Calculated properties

Calculations on La2MnPd3Sb4 [P-4m2] with r²SCAN yield a states at Fermi level with spin-orbit coupling of 0.29 per eV per atom.
Calculations on Fr₂Cd₂Te₂S [C2/m] with r²SCAN+rVV10 yield a field gradient Vzz (Fr) of 13.2 ×10²¹ V/m², a field gradient's asymmetry (Fr) of 0.54, a field gradient Vzz (Cd) of -4.49 ×10²¹ V/m², a field gradient's asymmetry (Cd) of 0.78, a field gradient Vzz (Te) of -12.9 ×10²¹ V/m² and a field gradient's asymmetry (Te) of 0.88.
With r²SCAN+rVV10, we obtain for C16H20Fe4MoN4O20 [I-42m] a hole mass (in the ab plane) of 24 m_e and a hole mass (along c) of 11 m_e.
Calculations on the barium americium tungsten oxide Ba₂AmWO₆ [C2/m] with r²SCAN+U yield an energy above hull of 20 meV/atom and a density of 8.52 g/cm³.
With r²SCAN, we obtain for the dysprosium cobalt boride DyCo₂B₂ [I4/mmm] a colour CIELAB (L*) of 75, a colour CIELAB (a*) of 1, a colour CIELAB (b*) of 9 and a colour CIELAB (C*) of 9.
With r²SCAN+rVV10, we obtain for the potassium silver zirconium selenide K₂Ag₂ZrSe₄ [C222] a bulk modulus of 27 GPa.
Calculations on C₁₆H₁₁Cl₇CoN₃ [P1̄] with r²SCAN+rVV10 yield an electrons per atom (filled shells, H 1s) of 0.7, a band centre from the valence band top (filled shells, H 1s) of -6.17 eV, an electrons per atom (filled shells, Cl 3p) of 5.3 and a band centre from the valence band top (filled shells, Cl 3p) of -2.20 eV.
With r²SCAN, we obtain for the sodium tantalum fluoride Na₃TaF₈ [C2/c] an electrons per atom (filled shells, Ta 5d) of 2.0, a band centre from the valence band top (filled shells, Ta 5d) of -3.63 eV, an electrons per atom (filled shells, F 2p) of 5.6 and a band centre from the valence band top (filled shells, F 2p) of -1.77 eV.
With GW (G₀W₀@r²SCAN), we obtain for ordered In₀.₅Ga₀.₅N [Pmc2₁] a calculated least direct gap of 1.65 eV, a quasiparticle weight at valence top of 0.75, a quasiparticle weight at conduction bottom of 0.79, a calculated band gap with spin-orbit coupling of 1.65 eV and a calculated least direct gap with spin-orbit coupling of 1.65 eV. As measured, In0.5Ga0.5N (alloy, wurtzite, P63mc) has a band gap of 1.75 eV (film, 295 K, optical absorption).
With r²SCAN+U, we obtain for the nickel niobium oxide NiNbO₄ [P2/c] a hole mass (along b) of 2.1 m_e, a hole mass (at 8° from [10−1]) of 2.3 m_e and a hole mass (at 2° from [101]) of 3.2 m_e.
Calculations on intermetallic HfNiPt₆ [P4/mmm] with r²SCAN yield an energy of formation of -0.62 eV per atom.
With r²SCAN, we obtain for the barium manganese copper arsenide BaMnCuAs₂ [I4̄m2] (remark: metallic, and in good metals electrons carry most of the heat) an electronic thermal conductivity by Wiedemann Franz at 300 K (PBEsol) of 17 W/(m K), a bulk over shear modulus of 1.91, a longitudinal sound speed of 4.02 km/s, a transverse sound speed of 2.23 km/s, a mean sound speed of 2.48 km/s, a Debye temperature of 263 K and a minimum lattice thermal conductivity of 0.60 W/(m K).